Calculated properties

K2SbNbO6 (P4/mmm) / DFT-PBEsol / lattice parameter a: 3.987 angstrom / cell length c: 7.940 angstrom
CeIr2P2 (P4/nmm) / DFT-PBEsol / lattice parameter a: 4.113 angstrom / cell length c: 9.533 angstrom / crystal density: 12.08 g/cm3 / mean NN distance: 2.508 angstrom / shortest interatomic contact: 2.329 angstrom
chalcopyrite lithium indium telluride / DFT (r2SCAN) / lattice parameter a: 6.489 angstrom / cell length c: 12.66 angstrom; vs measured: a = 6.398, c = 12.46 Å (chalcopyrite)
HfTaS2Te2 (P2/m) / r2SCAN+D3(BJ) / lattice parameter a: 6.277 angstrom / cell length b: 3.615 angstrom / cell length c: 6.559 angstrom / crystal density: 7.622 g/cm3 / mean NN distance: 2.594 angstrom / lattice parameter β (conventional cell): 96.53 °
Fe3PtPdNi (Amm2), Co-on-Fe substitution (next to 4 Fe, 2 Ni, 2 Pd and 4 Pt), 1-in-18 replacement / DFT-PBEsol / lattice parameter a: 3.686 angstrom / cell length b: 3.692 angstrom / cell length c: 11.00 angstrom / average nearest-neighbor distance at the 12-coordinate dopant site: 2.605 angstrom / relative variation of the volume per atom: -0.138 %
ScZnInO4 (R3m), Ti-on-Sc substitution, 1-in-4 replacement / DFT-PBE / lattice parameter a: 3.424 angstrom / cell length c: 26.85 angstrom / average nearest-neighbor distance at the 5-coordinate dopant site: 1.937 angstrom / relative variation of the volume per atom: -0.781 %
Heusler NbNi2Al / DFT (r2SCAN) / lattice parameter a: 5.945 angstrom / crystal density: 7.502 g/cm3 / mean NN distance: 2.574 angstrom / shortest interatomic contact: 2.574 angstrom; vs measured: a = 5.97 Å
Ti3Hf2C2N3 (I4/mmm) / DFT-PBE / lattice parameter a: 3.153 angstrom / cell length c: 21.88 angstrom
Sn2Ge4Se3Te3 (Cm) / DFT-PBEsol / lattice parameter a: 7.129 angstrom / cell length b: 12.50 angstrom / cell length c: 7.328 angstrom / crystal density: 6.167 g/cm3 / mean NN distance: 2.734 angstrom / lattice parameter β (conventional cell): 108.9 °
silicon disulfide (SiS2) (P21/c), B-on-Si substitution, 1-in-12 replacement / PBE+D3(BJ) / lattice parameter a: 6.151 angstrom / cell length b: 7.625 angstrom / cell length c: 5.794 angstrom / average nearest-neighbor distance at the 4-coordinate dopant site: 1.934 angstrom / relative variation of the volume per atom: -1.916 %
Bi3SbTe6 (Cm), As-on-Te substitution (site 1 of 6), 1-in-18 replacement / PBE+D3(BJ) / lattice parameter a: 7.508 angstrom / cell length b: 4.319 angstrom / cell length c: 20.20 angstrom / average nearest-neighbor distance at the 3-coordinate dopant site: 2.844 angstrom / relative variation of the volume per atom: -1.969 %
GaAl3P3As (Cm), with -1% equibiaxial strain parallel to (001) in the ordered crystal's frame / DFT-PBEsol / lattice parameter a: 12.80 angstrom / cell length b: 3.861 angstrom / cell length c: 6.799 angstrom
LiCa3MgB3N6 (R-3m), C-on-N substitution, 1-in-12 replacement / DFT (r2SCAN) / lattice parameter a: 10.08 angstrom / cell length c: 5.809 angstrom / mean separation between the doped site and its nearest neighbour (NN): 1.422 angstrom / relative variation of the volume per atom: 1.398 %
Pt2Pd2GeSi (Cm), Zn-on-Si substitution (next to 4 Pd and 4 Pt), 1-in-6 replacement / DFT-PBEsol / lattice parameter a: 6.969 angstrom / cell length b: 4.079 angstrom / cell length c: 13.54 angstrom / average nearest-neighbor distance at the 8-coordinate dopant site: 2.516 angstrom / relative variation of the volume per atom: 0.161 %
ZrSnS4 (P3m1) / PBE+D3(BJ) / lattice parameter a: 3.651 angstrom / cell length c: 23.23 angstrom
ordered InSe0.75S0.25 (P3m1) / PBE+D3(BJ) / lattice parameter a: 3.995 angstrom / cell length c: 16.44 angstrom
B5AlSb6 (P3m1), Si substituting for B (site 3 of 5), 1 in 20 / DFT-PBEsol / lattice parameter a: 3.782 angstrom / cell length c: 19.10 angstrom / average nearest-neighbor distance at the 4-coordinate dopant site: 2.515 angstrom / relative variation of the volume per atom: 1.856 %
beta-germanium nitride (P63/m), B-on-Ge substitution, 1-in-12 replacement / DFT-PBE / lattice parameter a: 8.033 angstrom / cell length c: 3.064 angstrom / average nearest-neighbor distance at the 4-coordinate dopant site: 1.623 angstrom / relative variation of the volume per atom: -3.760 %
In2GeSiO7 (Cm), P substituting for O (site 1 of 5), 1 in 21 / DFT (r2SCAN) / lattice parameter a: 6.782 angstrom / cell length b: 8.910 angstrom / cell length c: 4.852 angstrom / mean separation between the doped site and its nearest neighbour (NN): 2.191 angstrom / relative variation of the volume per atom: 3.966 %
copper diselenite (CuSe2O5) (P-1), Fe-on-Cu substitution, 1-in-4 replacement / rev-vdW-DF2 / lattice parameter a: 4.876 angstrom / cell length b: 6.564 angstrom / cell length c: 8.026 angstrom / average nearest-neighbor distance at the 4-coordinate dopant site: 1.984 angstrom / relative variation of the volume per atom: -0.703 %
Nb5CN4 (I4/m) / DFT-PBEsol / lattice parameter a: 6.977 angstrom / cell length c: 4.368 angstrom / crystal density: 8.318 g/cm3 / mean NN distance: 2.164 angstrom / shortest interatomic contact: 2.148 angstrom
diaspore-type HGaO2 / DFT-PBEsol / lattice parameter a: 9.809 angstrom / cell length b: 2.975 angstrom / cell length c: 4.466 angstrom; vs measured: a = 9.791, b = 2.973, c = 4.517 Å (293 K, diffraction, on the paper's own axes)
Ti2CN (I41/amd) / DFT-PBE / lattice parameter a: 4.282 angstrom / cell length c: 8.599 angstrom
PdAuSn8 (C2) / DFT-PBE / lattice parameter a: 6.591 angstrom / cell length b: 11.72 angstrom / cell length c: 6.630 angstrom